Computed values

hybrid DFT (HSE06) predicts that Mo₅As₂P₃ in P6̄m2, hexagonal has a formation energy of -0.57 eV per atom.
DFT-PBEsol gives MnCoPtNi in Pmmm, orthorhombic ((001) biaxial strain, ε = -0.75%) a volume of 11.8 Å³ per atom.
rev-vdW-DF2 gives HfZr2S2Se4 in P3m1 a calculated smallest direct gap of 0.886 eV.
DFT (LDA) predicts that YAgGa₂Al in I4̄m2, tetragonal has a volume of 18.0 Å³ per atom.
DFT-PBEsol gives Sr₂RuGaN in P4/mmm, tetragonal (remark: without LO-TO splitting) a highest zone-center phonon frequency of 692 cm⁻¹.
DFT (LDA) predicts that KRhF₆ in R3̄, rhombohedral (remark: doubtful: it includes the strain energy of another functional's geometry) has a formation energy of -2.02 eV per atom.
DFT (r2SCAN) predicts that NaLi₂BiCl₆ in R3, rhombohedral has a calculated band gap of 4.24 eV.
DD-PBE0 gives BaP₂B₂O₇ in R3̄m, rhombohedral a calculated band gap of 6.65 eV.
DFT-PBEsol predicts that Cd3Zn2Se2Te3 in R3m (remark: without LO-TO splitting) has a highest zone-center phonon frequency of 217 cm⁻¹.
r2SCAN+D3(BJ) gives In₃Ga₅Se₅S₃ in P3m1, trigonal ((0001) biaxial strain, ε = -0.75%) a volume of 24.9 Å³ per atom.
Measurements on TaNi2Al (Fm-3m) find a = 5.96 Å. DFT-PBEsol gives TaNi2Al in Fm-3m a density of 10.42 g/cm³, a mean distance to the nearest neighbour of 2.563 Å, a lattice constant a of 5.920 Å and a mean distance from the Al site to its 8 nearest neighbours of 2.563 Å.
DFT-PBEsol gives Ga₄AlAs₅ in I4̄, tetragonal a formation energy of -0.34 eV per atom.